First-principles data

Crystal, Space group, System, Theory, Remark, Net moment [μB/atom], expt.
stannite Cu2CoGeSe4, -, -, GGA-PBEsol, -, 0.00, -
tetragonal K2MnCl4Br2, "I4/mmm, No. 139", -, AM05+U+SOC, -, 0.34, -
hexagonal LiVI3, "P6_3/mmc, No. 194", -, B3LYP, not the ground state, 0.60, -
Re4S5Se3, P3m1, on the lattice of W4S5Se3, DFT-LDA, -, 0.00, -
trigonal ZrMn2O6, "P-31m, No. 162", at 10 GPa, r²SCAN, not the ground state, 0.67, -
rhombohedral CoCu3, "R-3m, No. 166", on the lattice of CoPt3, r²SCAN, -, 0.51, -
rhombohedral Ta2BeCo3, "R-3m, No. 166", on the lattice of Ta2BeNb3, r2SCAN+rVV10, -, 1.24, -
Fr2MoOI5, I4mm, "-4.5% uniaxial strain along [110], other dimensions held", HSE, not the ground state, 0.11, -
corundum-type V2O3, R-3c, "+2.4% uniaxial strain along [0001], other dimensions held", r2SCAN+rVV10, -, 0.80, -
tetragonal Ti3HfCu2, "P4/mmm, No. 123", -, r²SCAN, -, 0.23, -
AgCuF6, P312, +2.4% shear strain between [11-20] and [1-100], LDA+U, -, 0.00, -
tetragonal FePt2Ni, "P4/mmm, No. 123", -, OFR2, -, 1.19, -
cubic Co3Ge, "Pm-3m, No. 221", -, r²SCAN, -, 1.20, -
tetragonal MnFeTe2, "P-4m2, No. 115", -, rVV10, "doubtful: the cells may be in different spin or electronic states, so their differences needn't come from the stated change", 0.94, -
trigonal SrCr2Sb2, "P-3m1, No. 164", -, r²SCAN, -, 1.60, -
ilmenite NiTiO3, "R-3, No. 148", -1% uniaxial strain along [0001], GGA-PBEsol, not the ground state, 0.40, "unstrained NiTiO3 (R-3): saturation moment per atom = 0.446 μB (in a saturating field, 1.5 K, pulsed-field magnetisation)"